Calculated properties

crystal	space group	experiment	functional	cell volume per atom [Å^3/atom]
CuBeO2	P41212, no. 92	-	r²SCAN+U	8.9
Fe3VO6	Pna21, no. 33	-	DFT-r2SCAN	10.5
Ni2C	Pbcn	-	DFT-r2SCAN	9.2
NbWCN	Pmm2, no. 25	-	DFT-r2SCAN	10.7
SrNb2O5	Amm2, no. 38	-	DFT-r2SCAN	13.6
MoBr4Cl	P-1, no. 2	-	r²SCAN+U+rVV10	28.4
scottyite (BaCu2Si2O7)	-	volume 13.04 Å³/atom (diffraction)	DFT-r2SCAN	13.0
TlOsO3	P1, no. 1	-	DFT-r2SCAN	14.0
Ti2PN	P63/mmc, no. 194	-	r²SCAN+rVV10	12.1
Sc5Nb3Fe6Be9Al	R3m, no. 160	-	DFT-r2SCAN	13.3
HfAlC	Pmma, no. 51	-	DFT-r2SCAN	13.6
Mn3B2N	Cmmm	-	DFT-r2SCAN	8.8
Ta2NiH3	Cc, no. 9	-	DFT-r2SCAN	8.8
NbF3 (niobium trifluoride)	Cmmm, no. 65	-	DFT-r2SCAN	16.5
Hf3P4	I-43d, no. 220	-	r²SCAN+rVV10	17.0
CuNi2PtO5	Cmcm	-	r²SCAN+U	10.8